Computed values

[r2SCAN+D3] K2EuSiSe5 (space group P21/c): ΔHf = -1.30 eV/atom
[rVV10] rock-salt CrN (space group Fm3̄m, cubic): ΔHf = -0.53 eV/atom; vs experiment: formation enthalpy = -28.2 kcal/mol (rock salt (B1), 298 K)
[B3LYP] Ru₂Ge₃ (space group P4̄c2, tetragonal): ΔHf = -0.34 eV/atom
[r2SCAN0] cubic perovskite EuTiO₃: ΔHf = -3.48 eV/atom
[DFT-LDA] Co₂MnGe (space group Fm3̄m, cubic): ΔHf = -0.20 eV/atom; vs experiment: formation enthalpy = -126.4 kJ/mol, or -0.3275 eV/atom (powder, 298 K, high-temperature direct synthesis calorimetry)
[PET-MAD (a learned potential that was trained on r2SCAN), at its own relaxed structure and not DFT's] D024 ZrPd3 (space group P63/mmc): ΔHf = -0.84 eV/atom; vs experiment: formation enthalpy = -338 kJ/mol, or -0.875 eV per atom
[optB88-vdW] 1T-ZrSe₂: ΔHf = -1.40 eV/atom
[optB88-vdW] Mo₂BC (space group Cmcm, orthorhombic): ΔHf = -0.26 eV/atom
[LAK] LiLuF₄ (space group I4₁/a, tetragonal): ΔHf = -4.09 eV/atom
[optB86b-vdW] fluorite-type LaH₂: ΔHf = -0.67 eV/atom; vs experiment: formation enthalpy = -48.3 kcal/mol (298 K)
[RPBE] orthorhombic KCN (space group Pmmn, orthorhombic): ΔHf = -0.29 eV/atom; vs experiment: KCN (Fm-3m): formation enthalpy = -113 kJ/mol (298 K)
[OFR2] orthorhombic FeSe₂: ΔHf = -0.44 eV/atom; vs experiment: formation enthalpy = -108.7 kJ/mol (powder, 298.15 K, assessed thermochemical data)
[HSE06, corrected for spin-orbit coupling] cubic ThO₂: ΔHf = -4.03 eV/atom; vs experiment: formation enthalpy = -1227 kJ/mol (thorianite, cubic, 298 K)
[PET-OMATPES (a learned potential that was trained on r2SCAN), at its own relaxed structure and not DFT's] Heusler Ni₂ZrAl: ΔHf = -0.61 eV/atom
[DFT (r2SCAN)] Ba3NiTa2O9 (space group P-3m1): ΔHf = -3.05 eV/atom
[BEEF-vdW] L12 PtCu₃: ΔHf = -0.14 eV/atom; vs experiment: formation enthalpy = -43.2 kJ/mol